DFT results

| Formula | Space group | Case | Functional | Remark | Result | measured |
|---|---|---|---|---|---|---|
| ordered Sb2Se0.5Te2.5 | No. 1 | - | r2SCAN+D3(BJ) | - | volume per atom 32 Å³ per atom | - |
| Mo4AlC3 | No. 194 | - | PET-OMat-S (machine-learned potential) | - | volume per atom 12 Å³ per atom | - |
| PtPdGeSi | No. 31 | keeping the PtNiGeSi lattice | revPBE | - | DOS within ~0.2 eV of E_F 0.208 states/eV per atom | - |
| Mg3Zn3S4Se2 | No. 8 | - | WC | doubtful: it relaxed to a cell whose proportions differ from the given one's by over 8% | volume per atom 18 Å³ per atom | - |
| WCrSe4 | No. 187 | - | DFT (r2SCAN) | - | calculated band gap 0.4 eV | - |
| In2B3N5 | R3m | - | PET-OMAD-S (machine-learned potential) | without LO-TO splitting | highest phonon wavenumber at q = 0 (without LO–TO splitting) 1220 cm⁻¹ | - |
| ordered Hg0.25Zn0.75S | No. 6 | at 1.5 GPa | PBE+D3 | - | calculated lowest direct band-gap energy E_dir 1.373 eV | - |
| B20 MnSi | P213 | - | PET-OMat-S (machine-learned potential) | - | volume per atom 12 Å³ per atom | volume 11.82 Å³/atom (diffraction) |
| Bi2FeAlO6 | No. 148 | (0001) in-plane biaxial strain of +1% | SevenNet-l3i5 (machine-learned potential) | - | volume per atom 12 Å³ per atom | - |
| In3P2As | Imm2 | - | DFT (LDA) | - | bulk modulus B_0 67 GPa | - |
| ordered Ge0.125Si0.875 | No. 6 | +3% shear, axes [010] and [100] | PBE0@PBE | - | calculated lowest direct band-gap energy E_dir 1.541 eV | - |
| 2H-PbI2 | No. 164 | (0001) in-plane biaxial strain of -2.4% | MS2 | - | calculated band gap 2.5 eV | unstrained PbI2 (hexagonal, P-3m1): band gap 2.32 eV (298 K) |
| Ga4NPAs2 | No. 160 | - | DFT-PBEsol | - | formation energy -0.2 eV/atom | - |
| wurtzite InSb | P63mc | +2% biaxial strain in the (11-20) plane | DFT-PBE | - | out-of-plane strain normal to (11-20) -1.269 % | - |
| Cs3CuF5 | No. 127 | [110] axis strained uniaxially by +1.5% | PET-OMat-S (machine-learned potential) | - | volume per atom 24 Å³ per atom | - |
| ordered Ba0.5Sr0.5RuO3 | No. 225 | - | DFT-PBE | - | DOS within ~0.2 eV of E_F 0.508 states/eV per atom; degree of spin polarisation around E_F 4.15 %; maximum local spin moment 1.205 Bohr magnetons | - |
| ordered SnHgSe1.5Te0.5 | No. 47 | - | PET-OMat-S (machine-learned potential) | - | formation energy -0.2 eV/atom | - |
| ordered Cd0.25Zn0.75S0.75Se0.25 | No. 156 | +4.5% biaxial (0001) strain at constant perpendicular cell length | PBE0@PBE | - | calculated lowest direct band-gap energy E_dir 2.969 eV | - |
| ordered Sc0.75Al0.25N | No. 65 | - | r2SCAN+SOC | - | min. optical phonon freq. at Γ (imag. as negative) 180.0 cm⁻¹ | - |
| Na2CrSiO5 | No. 59 | - | PBE+U | - | magnetic moment per atom 0.2 μB per atom | - |
| IrNiGe2 | No. 31 | - | DFT-PBE | - | volume per atom 15 Å³ per atom | - |
| ordered Ge0.375Si0.625 | No. 35 | uniaxially strained by +1.6% along [010], zero transverse strain | DFT (LDA) | - | calculated lowest direct band-gap energy E_dir 0.406 eV | - |
| ordered Zr0.75Ti0.25N | No. 221 | - | DFT (r2SCAN) | - | calculated band gap 0.0 eV | - |
| Zr2Ti3N5 | C2/m | +1% uniaxial strain along [001] | DFT (r2SCAN) | - | longest Ti–X distance (X = first-shell neighbor) 2.235 angstrom; mean transverse strain ε_trans -0.261 % | - |
| LiNbBr3 | P63/mmc | - | SevenNet-l3i5 (machine-learned potential) | doubtful: it relaxed to a cell whose proportions differ from the given one's by over 8% | VRH shear modulus G 1.79 GPa; VRH Young's modulus 5.21 GPa; C11 39.09 GPa; C12 33.50 GPa; C13 15.20 GPa; C33 16.33 GPa | - |
| LaLuO3 | No. 167 | at 8 GPa | DFT-PBEsol | - | hole effective mass m_h* harmonically averaged over directions 0.928 mₑ | - |
| PtCu2 | C2/m | - | DFT (LDA) | - | DOS within ~0.2 eV of E_F 0.460 states/eV per atom | - |
| Co5Pd3Si2Ge2 | No. 25 | at 3 GPa | DFT-PBE | - | magnetic moment per atom 0.1 μB per atom | - |
| 2H-WSe2 | - | - | GFN1-xTB (tight binding) | - | volume per atom 19 Å³ per atom | volume 20.15 Å³/atom (diffraction) |
| Sc2PCl | No. 69 | at 3 GPa | LDA (VWN) | - | DOS within ~0.2 eV of E_F 0.690 states/eV per atom | - |
| InBP2 | R3m | +2% biaxial strain in the (0001) plane | DFT (LDA) | - | volume per atom 18 Å³ per atom | - |
| ZrCl4 | No. 13 | at 6 GPa | HSE06@PBE | - | calculated band gap 4.5 eV | - |